Computed values

compound; symmetry; case; experimental value; method; average volume per atom [Å3/atom]
rhombohedral GeSi2C2; R3m, rhombohedral; under 0.5 GPa pressure; -; DFT-LDA; 12.0
trigonal copper indium gallium oxide Cu2InGaO4; P-3m1, trigonal; -; -; PET-OMat-S (machine-learned potential); 12.8
orthorhombic strontium niobium ruthenium oxide Sr3NbRu2O9; Cmmm, orthorhombic; -; -; GGA-PBE; 12.8
cubic intermetallic YHg; Pm-3m, cubic; -; volume = 24.92 Å³/atom (diffraction); GGA-PBEsol; 24.6